Relaxed structures from a DFT study of Mo on Sb's site in Sb2Te3 (R-3m)

They can include metastable forms and reference structures, such as a clean host or a free molecule. Learned potentials proposed many of the starting structures, and made any amorphous part.

A periodic cell (MoSb19Te30, charge -1, net moment 2 μB), relaxed in DD-RSH-CAM:
50
Lattice="10.7161 -3.7122 0 -4.2864 2.4748 -10.3073 0 14.8487 0" pbc="T T T"
Te -2.154 6.197 -10.269
Te 2.146 6.17 -10.29
Te 6.431 6.189 -10.277
Te 0.006 9.895 -10.29
Te 4.289 9.913 -10.3
Te 2.153 13.738 -10.257
Te 0.106 2.395 -10.234
Te 4.159 2.417 -10.204
Mo 2.124 1.22 -8.588
Sb -2.123 16.093 -8.353
Sb 6.38 1.227 -8.311
Sb 0.003 4.907 -8.31
Sb 4.292 4.934 -8.312
Sb 2.166 8.646 -8.324
Sb -2.106 8.658 -8.293
Sb 6.462 8.694 -8.336
Sb 0.024 12.376 -8.335
Sb 4.279 12.388 -8.349
Te 2.123 3.456 -6.874
Te 0.156 14.945 -6.878
Te 4.068 0.123 -6.842
Te 6.406 11.181 -6.653
Te -2.178 3.715 -6.62
Te 6.42 3.719 -6.64
Te 0.007 7.405 -6.628
Te 4.283 7.436 -6.646
Te -2.129 11.205 -6.62
Te 2.133 11.164 -6.648
Te 6.44 -1.23 -3.726
Te 4.289 9.864 -3.683
Te 8.606 9.905 -3.696
Te 2.163 13.614 -3.674
Te 0.03 2.489 -3.621
Te 4.306 2.509 -3.616
Te 8.594 2.475 -3.629
Te 2.141 6.168 -3.586
Te 6.452 6.168 -3.646
Te 0.021 9.863 -3.638
Sb 6.418 8.627 -2.052
Sb 8.555 -2.491 -1.978
Sb 6.421 1.249 -1.988
Sb 2.107 1.26 -1.979
Sb 0.003 12.383 -1.985
Sb 4.292 12.377 -2.027
Sb 0.005 4.993 -1.934
Sb 4.264 4.953 -1.865
Sb 8.573 4.966 -1.907
Sb 2.12 8.673 -1.921
Te -0.005 0.014 -0.026
Te 2.147 11.161 -0.012

A periodic cell (MoSb19Te30, charge -3, net moment 2 μB), relaxed in DD-RSH-CAM:
50
Lattice="10.7161 -3.7122 0 -4.2864 2.4748 -10.3073 0 14.8487 0" pbc="T T T"
Te -2.143 6.195 -10.263
Te 2.156 6.165 -10.297
Te 6.409 6.185 -10.288
Te 0.007 9.905 -10.283
Te 4.29 9.937 -10.297
Te 2.125 13.756 -10.27
Te 0.142 2.386 -10.228
Te 4.155 2.403 -10.198
Mo 2.136 1.21 -8.577
Sb 2.188 8.633 -8.35
Sb 6.462 8.717 -8.365
Sb -2.084 16.099 -8.378
Sb 6.387 1.211 -8.345
Sb 0 4.929 -8.304
Sb 4.283 4.915 -8.276
Sb -2.127 8.673 -8.319
Sb 0.031 12.348 -8.322
Sb 4.278 12.413 -8.333
Te 2.138 3.381 -6.88
Te 0.174 14.991 -6.899
Te 4.063 0.145 -6.839
Te 0.019 7.397 -6.652
Te 4.284 7.447 -6.659
Te 6.429 11.189 -6.673
Te -2.179 3.75 -6.644
Te 6.42 3.728 -6.645
Te -2.135 11.2 -6.632
Te 2.121 11.166 -6.641
Te 6.474 -1.263 -3.717
Te 8.624 9.878 -3.695
Te 2.104 13.659 -3.675
Te 0.022 2.504 -3.593
Te 4.311 2.467 -3.61
Te 8.577 2.511 -3.601
Te 2.162 6.14 -3.568
Te 6.407 6.206 -3.646
Te 0.026 9.804 -3.649
Te 4.281 9.874 -3.65
Sb 6.428 8.616 -2.05
Sb 2.115 1.249 -1.969
Sb 6.396 1.261 -1.972
Sb -0.022 12.399 -2.012
Sb 4.296 12.368 -2.025
Sb 8.531 -2.466 -1.949
Sb 8.574 4.941 -1.912
Sb 0.028 4.965 -1.924
Sb 4.272 4.979 -1.851
Sb 2.083 8.67 -1.903
Te 2.159 11.157 -0.012
Te -0.013 14.853 -0.029
